Q: What does LDA give for InBNP in P-6m2?
A: The formation enthalpy is 0.30 eV per atom.

Q: What does PBEsol give for TiSi2O6 in C2 (+1.6% uniaxial strain along [010], other dimensions held)?
A: The average nearest-neighbor distance is 1.647 angstrom, the minimum distance from Ti to its nearest neighbors is 1.801 angstrom and the longest center-to-vertex distance in the Ti coordination polyhedron is 1.806 angstrom.

Task: estimate the PET-OMAD-S (machine-learned potential) result for SbAl2PAs2 in I-4m2 (at 2 GPa).
Answer: mean atomic volume 24.1 A^3/atom

Task: estimate the rigid-ion Morse (force field) result for BaCaZr2O6 in Imm2.
Answer: mean atomic volume 14.0 A^3/atom

Task: estimate the PBE result for Ni3Cu in I4/mmm.
Answer: mass per unit volume 8.942 g/cm³, average nearest-neighbor distance 2.504 angstrom, unit-cell edge length a 3.549 angstrom, unit-cell edge length c 7.064 angstrom and average distance from the Ni site to its 12 nearest neighbors 2.506 angstrom

Q: What does PBEsol give for ordered Ge2.5Si0.5N4 in F-43m (under biaxial strain of -2% in the (001) plane)?
A: The harmonic mean of the directional hole effective masses is 0.694 m0.

Q: What does PBE+U give for EuPb6F12Br2 in P-6?
A: The formation enthalpy is -2.69 eV per atom.

Q: What does r²SCAN give for MgCuO2 in Cm (remark: doubtful: it includes the strain energy of another functional's geometry)?
A: The formation enthalpy is -1.69 eV per atom.

Q: What does PBEsol give for MgLu2O4 in I4/mmm?
A: The electron effective mass m* is 0.33 m0.

Q: What does PET-OMat-S (machine-learned potential) give for hcp Zn in P63/mmc (-1% uniaxial strain along [0001])?
A: The lowest zone-center optical phonon frequency (negative if imaginary) is 68.46 cm-1.

Q: What does PET-OMAD-S (machine-learned potential) give for GeSiN2O in Cc (under biaxial strain of +3% in the (001) plane)?
A: The mean atomic volume is 13.5 A^3/atom.

Task: estimate the r²SCAN result for ordered Zn0.5Cd0.5Se in P3m1 ((0001)-plane biaxial strain: +3.6%, cell clamped out of plane).
Answer: harmonic mean of the directional hole effective masses 0.279 m0

When unstrained SrTe (Fm-3m) is measured, the smallest direct gap is 3.6 eV (optical spectroscopy).
Q: What does PBE+D3(BJ) give for rock-salt SrTe in Fm-3m (+2.4% uniaxial strain along [001])?
A: The calculated band gap E_g is 1.86 eV.

Q: What does PBE give for GaSb in Pmmn?
A: The density of states within about 0.4 eV of the Fermi energy is 0.420 states/eV per atom and the Γ-point frequency of the computational cell's topmost phonon branch is 148.9 cm-1.

Q: What does PBE give for TaVO5 in I4mm (at 4 gigapascals)?
A: The relative change in volume ΔV/V_0 is -2.805 %.

Q: What does HSE06 give for CdZnAsI in R3m (under biaxial strain of -3% in the (0001) plane)?
A: The calculated smallest valence-to-conduction band gap at the same k-point is 0.386 eV.

Experimentally, Al2O3 (R-3c) has a volume of 8.49 Å³/atom (diffraction).
Q: What does AM05+U give for Al2O3 in P-4m2?
A: The mean atomic volume is 10.2 A^3/atom.

Q: What does PBE+D3(BJ) give for Ga6AlInP8 in Pm (ε_[010] = +1.6%, uniaxial)?
A: The calculated band gap E_g is 1.24 eV.

Q: What does PBEsol give for Sr4AuInN2 in Amm2?
A: The density of states within about 0.2 eV of the Fermi energy is 0.277 states/eV per atom.

Task: estimate the LDA result for Bi2RuScO6 in R3.
Answer: density of states within about 0.2 eV of the Fermi energy 0.461 states/eV per atom, spin polarization around the Fermi energy -76.47 % and largest on-site spin moment 0.721 μB

Task: estimate the EAM (force field) result for Fe5Co4Pt2Ni3 in P4mm.
Answer: Voigt–Reuss–Hill shear modulus 64.17 GPa, Young's modulus (Voigt–Reuss–Hill average) 173.1 GPa, C11 221.6 GPa, C12 180.6 GPa, C13 172.1 GPa and C33 225.0 GPa

Task: estimate the MACE-MPA-0 (machine-learned potential) result for Mg2ZrTiO6 in P4/mmm.
Answer: mean atomic volume 12.9 A^3/atom

Q: What does LDA give for FeNiSi2 in P21 (under biaxial strain of -3% in the (001) plane)?
A: The calculated band gap E_g is 0.00 eV.

Q: What does revTPSS give for Ga2S2Te in I41md?
A: The formation enthalpy is -0.58 eV per atom.

Q: What does PBE give for HfVRuN3 in P3m1 (at 4.5 gigapascals) (remark: doubtful: the cell's symmetry or starting geometry may have kept it from a lower structure)?
A: The unit-cell edge length a is 3.139 angstrom, the unit-cell edge length c is 7.033 angstrom, the mass per unit volume is 10.31 g/cm³, the average nearest-neighbor distance is 2.102 angstrom and the average distance from the Ru site to its 6 nearest neighbors is 2.145 angstrom.

Q: What does r²SCAN give for TiCu in P-6m2?
A: The density of states within about 0.2 eV of the Fermi energy is 1.095 states/eV per atom and the average v_F is 2.872 10⁵ m/s.

Measurements on TiO2 (P42/mnm) find a highest zone-centre phonon of 24.78 THz (rutile, B2g mode, Raman scattering).
Task: estimate the MACE-MPA-0 (machine-learned potential) result for rutile TiO2 (remark: without LO-TO splitting).
Answer: maximum zone-center phonon frequency (no LO-TO splitting) 761 cm-1

Task: estimate the MACE-MPA-0 (machine-learned potential) result for Ge3Si in C2/m (+3% uniaxial strain along [001], other dimensions held).
Answer: lowest zone-center optical phonon frequency (negative if imaginary) 75.89 cm-1

Task: estimate the PBEsol result for Ca2SbCl in P3m1.
Answer: calculated smallest valence-to-conduction band gap at the same k-point 1.371 eV

Task: estimate the LDA result for a 2D sheet of CuGaAsCl (remark: doubtful).
Answer: E_vac − E_F 4.47 eV

Q: What does PBEsol give for Al2PAs in Cm?
A: The bulk modulus is 79 GPa.

Task: estimate the PBEsol result for CHfSiO6 in P1 ((100)-plane biaxial strain: +3%, cell clamped out of plane) (remark: doubtful).
Answer: harmonic mean of the directional hole effective masses 2.498 m0